DFT results

When sodium incorporated on the selenium sublattice (Na_Se) in 2H β-GaSe (1/16 substitution) is calculated with RS-DDH (remark: doubtful), the calculated widest gap near the Fermi level is 0.472 eV, the net spin moment of the cell is 0.500 μB and the largest spin moment on one atom is 0.049 μB. When undoped GaSe (P63/mmc) is measured, the band gap is 2.0 eV.